Lattice constant a, by material and method

### Al4C3 (R-3m)
| source | value | notes |
|---|---|---|
| lab | 3.33 Å | D71 |
| PBE+D3(BJ) | 3.235 Å | calculated |

### CaNiAl9 (P63/mmc)
| source | value | notes |
|---|---|---|
| lab | 7.6 Å | diffraction |
| GGA-PBE | 7.564 Å | calculated |

### HfCr2 (Fd-3m)
| source | value | notes |
|---|---|---|
| lab | 7.15 Å | C15 Cu2Mg type, marked 1200° |
| lab | 7.14 Å | - |
| GGA-PBE | 7.092 Å | calculated |
| r²SCAN | 7.054 Å | calculated |

### WAl12 (Im-3)
| source | value | notes |
|---|---|---|
| lab | 7.58 Å | WAl12 type |
| r²SCAN | 7.538 Å | calculated |
| GGA-PBE | 7.585 Å | calculated |
| GGA-PBEsol | 7.54 Å | calculated |

### Na2Mn3Cl8 (R-3m)
| source | value | notes |
|---|---|---|
| lab | 7.456 Å | powder, 300 K, X-ray and neutron diffraction |
| GGA-PBEsol | 7.344 Å | calculated |
| r²SCAN | 7.416 Å | calculated |

### C6H18B3Cl6N3Si3 (R3c)
| source | value | notes |
|---|---|---|
| lab | 17.138 Å | diffraction |
| r²SCAN+D3(BJ) | 16.8 Å | calculated |

### UCu2Si2 (I4/mmm)
| source | value | notes |
|---|---|---|
| lab | 3.984 Å | ThCr2Si2 type |
| lab | 3.981 Å | polycrystal, X-ray powder diffraction |
| GGA-PBEsol | 3.899 Å | calculated |

### Ruddlesden-Popper Ba3Zr2S7 (I4/mmm)
| source | value | notes |
|---|---|---|
| lab | 4.998 Å | 295 K, diffraction |
| r²SCAN | 5.013 Å | calculated |
| GGA-PBE | 5.024 Å | calculated |
| GGA-PBEsol | 4.958 Å | calculated |